Al3 Co1 Ru2 in P4/mmm by PBEsol -> average volume per atom 12.6 Å³/atom
Cu4 P2 Sr1 in R-3m by optB88-vdW -> ΔEf -0.42 eV/atom
Hg1 Na1 S4 Sb1 in I-4 by PBEsol -> low-frequency dielectric constant 12.5
B2 In1 Zr2 in Cmmm by PBEsol -> average volume per atom 14.8 Å³/atom
Bi3S3O2 in I4/mmm, -3% uniaxial strain along [100] by HSE06+D3(BJ) -> calculated direct gap Eg,dir 0.529 eV, energy relative to the unstrained structure 6.136 meV/atom, uniaxial normal stress (compression negative) -3.315 GPa
YAlO3 perovskite, (001) in-plane biaxial strain of -0.8% by PBEsol -> calculated direct gap Eg,dir 5.623 eV
Al3 As1 In1 P3 in Pm by PBEsol (remark: without LO-TO splitting) -> highest-frequency Γ mode without LO–TO splitting 434 cm⁻¹
Ag1 Au5 in Cmmm by EAM (force field) -> min. optical phonon freq. at Γ (imag. as negative) 71.21 cm⁻¹
Al2 F6 Pd1 in Fm-3m by DD-RSH-CAM -> calculated bandgap energy 2.68 eV
C1 Ge3 Si2 Sn2 in Pmm2 by PET-OMat-S (machine-learned potential) -> Voigt–Reuss–Hill shear modulus 34.35 GPa, polycrystalline Young's modulus (Hill) 88.45 GPa, Hill-averaged Poisson ratio 0.287, estimated Vickers hardness (empirical correlation) 5.187 GPa, longitudinal wave velocity of the polycrystalline aggregate 4.822 km s⁻¹, polycrystalline transverse sound velocity 2.634 km s⁻¹
chalcopyrite AgAlS2 in I-42d by optB88-vdW -> calculated bandgap energy 1.95 eV [measured: band gap 3.19 eV (single crystal, 300 K, thermoreflectance)]
As2 Sn2 Te5 in P-3m1 by LDA -> C33 52.51 GPa, C44 42.59 GPa, Hill-averaged Poisson ratio 0.231
Au1 Ca1 Sr3 in Pm-3m by PBEsol -> intrinsic resistivity at 300 K 18.0 μΩ cm
Lu1 Na1 O2 in P63/mmc, uniaxial strain ∥ [1-100]: -2% by PBEsol (remark: without LO-TO splitting) -> highest-frequency Γ mode without LO–TO splitting 513 cm⁻¹
Ag2 Hf1 Zn3 in P4/mmm, lattice fixed to that of Mg2HfZn3 by optB86b-vdW -> electronic DOS in a window of about ±0.2 eV centered on the Fermi energy 0.446 states/eV per atom
HfPd6Cd in P4/mmm, on the lattice of HfPd6In by PBEsol -> electronic DOS in a window of about ±0.2 eV centered on the Fermi energy 0.751 states/eV per atom
Al6 Hf2 Y1 in P6/mmm by MS-B86bl -> electronic DOS in a window of about ±0.2 eV centered on the Fermi energy 0.341 states/eV per atom
Nb in Fddd, (010) in-plane biaxial strain of +1.5% by HSE06 (remark: without LO-TO splitting) -> highest-frequency Γ mode without LO–TO splitting 214 cm⁻¹
C4 Hf3 V1 in Pmmm by LAK (remark: doubtful: it includes the strain energy of another functional's geometry) -> ΔEf -0.84 eV/atom
Al1 B2 Ga1 N4 in R3m by HSE06+BSE -> lowest direct exciton binding energy 0.435 eV, excitation energy of the lowest-lying bright excitonic state 4.405 eV, BSE refractive index at 589 nm 2.227
Mg2SnSiP4 in I-4 by PBEsol -> low-frequency dielectric constant 11.8
cubic SrTiO3, sheared by +2.25% between the [110] and [001] axes by PBEsol+U -> calculated bandgap energy 2.28 eV [measured: unstrained SrTiO3 (Pm-3m): band gap 3.2 eV (powder, photoelectrochemical photocurrent spectrum)]
Ta2FeCoNi4 in Cmmm by r2SCAN (remark: without LO-TO splitting) -> highest-frequency Γ mode without LO–TO splitting 273 cm⁻¹
Co6 Ga1 Sn4 Zn1 in P6/mmm by PET-OMat-S (machine-learned potential) (remark: without LO-TO splitting) -> highest-frequency Γ mode without LO–TO splitting 287 cm⁻¹